[DFT (r2SCAN)] Zr₂SiGeO₈ (space group I4̄m2, tetragonal): shear modulus (Hill average) = 97.99 GPa, Young's modulus (Hill average) = 255.8 GPa, elastic constant C11 = 393.3 GPa, elastic constant C12 = 76.82 GPa, elastic constant C13 = 149.6 GPa
[r2SCAN+rVV10] Cl (space group Pbca), at 4 GPa: mean electron mass = 0.94 m_e
[PBEsol+U+SOC] DyCuNiGe₂ (space group I4̄m2, tetragonal): net moment = 1.0 μB/atom
[PET-MAD-S 1.6 (machine-learned potential)] CdIn₄Sb₄Se (space group R3m, rhombohedral): energy of formation = -0.3 eV/atom
[HSE12] V₂CrCo₉ (space group P4/mmm, tetragonal): volume = 10 Å³/atom
[HSE06+D3(BJ)] C6Br6 (space group P21/c): volume = 22 Å³/atom
[r2SCANh] Mg3N2 (space group P-3m1): calculated smallest direct gap = 2.977 eV; vs lab value: Mg3N2 (Ia-3): band gap 2.8 eV
[DFT (PBEsol)] Sc₂Cu₆Ge (space group C2/m, monoclinic), +3% uniaxial strain along [100] (remark: doubtful): energy relative to the unstrained cell = 4.212 meV/atom
[DFT (PBEsol)] CsMnFeO₆ (space group P312, trigonal): volume = 15 Å³/atom
[SOGGA11] Ba₂UMnO₆ (space group Fm3̄m, cubic): energy of formation = -2.3 eV/atom
[DFT (r2SCAN)] ZrTi5AlP2 (space group Amm2): density = 4.742 g/cm³, mean distance to the nearest neighbour = 2.588 Å, lattice constant a = 3.602 Å, lattice constant b = 11.81 Å, lattice constant c = 6.908 Å, mean distance from the P site to its 9 nearest neighbours = 2.679 Å
[r2SCAN+SOC] AuBi (space group P6₃/mmc, hexagonal): density of states within about 0.2 eV of the Fermi level = 0.411 states/eV per atom
[BLYP] Hf₃SiC (space group Cmcm, orthorhombic): density of states within about 0.2 eV of the Fermi level = 0.532 states/eV per atom
[DFT (PBEsol)] MgHg7S4Se4 (space group P3m1), -1.2% biaxial strain in the (11-20) plane: energy relative to the unstrained cell = 1.633 meV/atom, mean in-plane stress, positive in tension = -0.770 GPa
[PBEsol+D3(BJ)] Ba3SrPb2O6 (space group P-3m1) (remark: doubtful: it includes the strain energy of another functional's geometry): energy of formation = -2.2 eV/atom
[PET-OMat-S (machine-learned potential)] BeNi₂Si (space group P4/mmm, tetragonal): shear modulus (Hill average) = 54.02 GPa, Young's modulus (Hill average) = 147.8 GPa, elastic constant C11 = 197.7 GPa, elastic constant C12 = 173.9 GPa, elastic constant C13 = 177.5 GPa, elastic constant C33 = 237.6 GPa
[DFT (r2SCAN)] A15 vanadium-gallium (remark: doubtful): net moment = 0.4 μB/atom
[optB88-vdW] L10 AuCu: volume = 15 Å³/atom; vs lab value: volume 14.39 Å³/atom (diffraction)
[WC] Ba₂SrAlO (space group P4/mmm, tetragonal), on the lattice of Ba2SrInO: calculated band gap = 0.0 eV
[SCAN] KCaNb2O6 (space group Cmmm), +4.5% shear strain between [010] and [001]: density of states within about 0.2 eV of the Fermi level = 0.180 states/eV per atom
[DFT (r2SCAN)] W4Ni (space group I4/m), on the lattice of Fe4Ni (remark: doubtful: the average over energy may be far from the value at the Fermi level itself, and can even change the other way): density of states within about 0.2 eV of the Fermi level = 0.686 states/eV per atom
[DFT (PBEsol)] pyrite-type MgSe₂: lowest optical phonon at the zone centre (negative if imaginary) = 71.12 cm⁻¹, mean electronic relative permittivity = 7.827, long-wavelength refractive index (mean over directions) = 2.798, birefringence (extraordinary less ordinary index) = 0.000
[DFT (r2SCAN)] β-MnNi: volume = 12 Å³/atom; vs lab value: volume 13.23 Å³/atom (diffraction)
[DFT (r2SCAN)] Al₄Ni₃Ag (space group P4̄m2, tetragonal), +0.8% uniaxial strain along [001]: mean transverse strain = -0.219 %
[hybrid DFT (HSE06)] InGa₃P₂As₂ (space group P3m1, trigonal): calculated smallest direct gap = 1.373 eV
[PET-OMat-S (machine-learned potential)] MgErNi₄ (space group F4̄3m, cubic): lowest optical phonon at the zone centre (negative if imaginary) = 132.7 cm⁻¹
[DFT (r2SCAN)] VO (vanadium monoxide) (space group P6₃mc, hexagonal): density of states within about 0.4 eV of the Fermi level = 1.019 states/eV per atom
[MACE-MPA-0 (machine-learned potential)] cubic SrNbO₃, at 5 GPa: volume = 13 Å³/atom; vs lab value: SrNbO3 (Pnma) at ambient pressure: volume 13.07 Å³/atom (diffraction)
[HSE06+D3(BJ)] Hf2S3Te (space group P3m1): volume = 23 Å³/atom
[TM] AgBiTe2 (space group I-42d): volume = 37 Å³/atom; vs lab value: AgBiTe2 (P-3m1): volume 29.89 Å³/atom (diffraction)
[HSE06+D3(BJ)] Ga₃AlSe₃S (space group P3m1, trigonal), at 4.5 GPa: calculated band gap = 1.4 eV
[DFT (LDA)] Sc₃Ga₂Al₃P₈ (space group Cmm2, orthorhombic), +0.8% biaxial strain in the (001) plane: calculated band gap = 0.8 eV